Calculated properties

## HfZr<sub>3</sub>O<sub>8</sub> (space group I-42m, tetragonal), (001)-plane biaxial strain: -3.6%, cell clamped out of plane
GGA-PBE results
calculated E<sub>g</sub> (direct): 4.369 eV

## B2 nickel monoaluminide (space group Pm-3m, cubic), +2% strain along the [111] axis, no transverse cell relaxation
GGA-PBE results
remark: without LO-TO splitting
top zone-centre optical mode: 287 cm^-1

## Pd<sub>3</sub>Co<sub>2</sub>NiSi<sub>3</sub> (space group Pm, monoclinic), keeping the Pd<sub>3</sub>Pt<sub>2</sub>NiSi<sub>3</sub> lattice
DFT-LDA results
DOS within ~0.2 eV of E<sub>F</sub>: 0.707 states/eV per atom
spin polarization around the Fermi energy: -35.06 %
largest local spin magnetic moment μ<sub>spin</sub>: 0.854 μB

## cubic molybdenum monocarbide (space group Fm-3m, cubic)
DFT-LDA results
volume per atom: 10 A^3/atom

## gallium phosphide, applied [110]–[001] shear of +3%
HSE06@PBE results
calculated electronic band gap: 2.1 eV
lab value: unstrained GaP (F-43m): band gap = 2.24 eV (300 K)

## lanthanum scandate (space group P3m1, trigonal)
HSE03 results
calculated E<sub>g</sub> (direct): 5.056 eV
lab value: LaScO3 (Pnma): band gap = 6.0 eV (onset of optical conductivity)

## Ti<sub>2</sub>CuAl (space group P4/mmm, tetragonal), +1% isotropic strain within the (001) plane
GGA-PBEsol results
volume per atom: 15 A^3/atom

## Ca<sub>2</sub>Zr<sub>2</sub>Se<sub>3</sub>Te<sub>3</sub> (space group Amm2, orthorhombic)
rev-vdW-DF2 results
DOS within ~0.2 eV of E<sub>F</sub>: 0.207 states/eV per atom

## CdMnSe<sub>2</sub> (space group Pm, monoclinic)
GGA-PBEsol results
remark: doubtful
hole effective mass m<sub>h</sub>* harmonically averaged over directions: 0.401 m_e

## tetragonal rutile vanadium dioxide, at a pressure of 5 GPa
PET-OMAD-S (machine-learned potential) results
volume per atom: 9 A^3/atom
lab value: VO2 (P42/mnm) at ambient pressure: volume = 9.77 Å³/atom (diffraction)

## Pd4GeSi3 (space group Pm)
GGA-PBE results
theoretical density: 7.837 g cm⁻³
average nearest-neighbor distance ⟨d<sub>NN</sub>⟩: 2.473 Å
cell parameter a: 5.717 Å
b: 3.446 Å
lattice constant c: 6.266 Å
β angle of the conventional unit cell: 90.03 deg

## SrSnO<sub>2</sub> (space group P2<sub>1</sub>/m, monoclinic), applied [001]–[010] shear of +0.75%
GGA-PBEsol results
electron band mass: 0.95 m_e

## TiSi<sub>3</sub>O<sub>8</sub> (space group P3m1, trigonal), +1.2% strain applied along the [1-100] axis
rigid-ion Morse (force field) results
E(ε) − E(0): 0.979 meV atom⁻¹
stress along the uniaxial loading direction (positive for tension): 1.428 GPa

## In<sub>2</sub>GaAlO<sub>6</sub> (space group P-6m2, hexagonal)
SCAN results
electron band mass: 0.24 m_e

## ZrSi<sub>5</sub>C<sub>3</sub>Ge<sub>3</sub> (space group P3m1, trigonal)
GGA-PBE results
DOS within ~0.4 eV of E<sub>F</sub>: 0.255 states/eV per atom

## cubic perovskite NaGeI<sub>3</sub>
HSE results
calculated E<sub>g</sub> (direct): 0.341 eV

## Sn2Si3Ge5 (space group Imm2), +1.5% uniaxial strain along [010]
r²SCAN results
cell parameter a: 4.069 Å
b: 20.65 Å
lattice constant c: 5.751 Å
theoretical density: 4.706 g cm⁻³
average nearest-neighbor distance ⟨d<sub>NN</sub>⟩: 2.458 Å
distance from silicon to the closest atom in its first coordination shell: 2.421 Å

## Fe<sub>3</sub>Co<sub>2</sub>Ni (space group P4/mmm, tetragonal), -0.5% isotropic strain within the (100) plane
EAM (force field) results
E(ε) − E(0): 0.177 meV atom⁻¹
mean in-plane stress σ<sub>∥</sub> (positive = tensile): -0.519 GPa

## InGaSb<sub>2</sub> (space group P3m1, trigonal)
rev-vdW-DF2 results
ΔH<sub>f</sub>: -0.1 eV per atom

## Ca<sub>2</sub>Ni<sub>6</sub>P<sub>5</sub> (space group I4/mmm, tetragonal), +3% strain along the [001] axis, no transverse cell relaxation
GGA-PBEsol results
DOS within ~0.4 eV of E<sub>F</sub>: 0.582 states/eV per atom
E(ε) − E(0): 8.280 meV atom⁻¹
stress along the uniaxial loading direction (positive for tension): 6.427 GPa

## SrAg<sub>4</sub>CdO<sub>4</sub> (space group C2, monoclinic)
GGA-PBEsol results
remark: doubtful: it relaxed to a cell whose proportions differ from the given one's by over 8%
volume per atom: 16 A^3/atom

## cubic antiperovskite lithium oxychloride, +1.5% isotropic strain within the (111) plane
GGA-PBEsol results
volume per atom: 12 A^3/atom

## aluminum nitride (space group P6<sub>3</sub>/mmc, hexagonal), starting model isostructural with NiAs
rev-vdW-DF2 results
calculated E<sub>g</sub> (direct): 4.935 eV
lab value: AlN (F-43m): smallest direct gap = 5.93 eV (film, spectroscopic ellipsometry)

## ZrCo<sub>3</sub>B<sub>2</sub> (space group P6/mmm, hexagonal), +2% strain applied along the [11-20] axis
GGA-PBE results
volume per atom: 10 A^3/atom
lab value: unstrained ZrCo3B2 (P6/mmm): volume = 10.39 Å³/atom (diffraction)

## cubic perovskite rubidium lead iodide
PBE+D3 results
electron band mass: 0.16 m_e

## gallium telluride, sheet, uniaxial strain of +6% in the sheet plane, transverse to the shortest primitive vector
SevenNet-l3i5 (machine-learned potential) results
E(ε) − E(0): 16.58 meV atom⁻¹
uniaxial stress as force per unit width (positive for tension): 2.415 N/m

## wurtzite mercury telluride (space group P6<sub>3</sub>mc, hexagonal)
GGA-PBE results
volume per atom: 37 A^3/atom
lab value: HgTe (F-43m): volume = 33.85 Å³/atom (diffraction)

## Fe<sub>3</sub>Co<sub>2</sub>Pd (space group P-3m1, trigonal)
optB86b-vdW results
DOS within ~0.2 eV of E<sub>F</sub>: 1.081 states/eV per atom
spin polarization around the Fermi energy: -75.99 %
largest local spin magnetic moment μ<sub>spin</sub>: 2.737 μB

## LiMg (space group P-6m2, hexagonal), (10-10)-plane biaxial strain: +1.5%, cell clamped out of plane
GGA-PBE results
DOS within ~0.2 eV of E<sub>F</sub>: 0.487 states/eV per atom
mean Fermi velocity ⟨v<sub>F</sub>⟩: 8.289 10⁵ m/s
E(ε) − E(0): 1.379 meV atom⁻¹
mean in-plane stress σ<sub>∥</sub> (positive = tensile): 0.785 GPa

## ScAlO3 (space group Cm), -2% biaxial strain in the (100) plane
GGA-PBE results
E(ε) − E(0): 6.378 meV atom⁻¹
mean in-plane stress σ<sub>∥</sub> (positive = tensile): -4.200 GPa

## BaSrCuO<sub>3</sub> (space group Imm2, orthorhombic), +1% isotropic strain within the (001) plane
SevenNet-0+D3(BJ) (machine-learned potential) results
E(ε) − E(0): 1.564 meV atom⁻¹
mean in-plane stress σ<sub>∥</sub> (positive = tensile): 1.529 GPa

## SnSeS, sheet, biaxial strain ε<sub>∥</sub> = +3%
r2SCAN+D3(BJ)-ATM results
electron affinity χ: 5.4 eV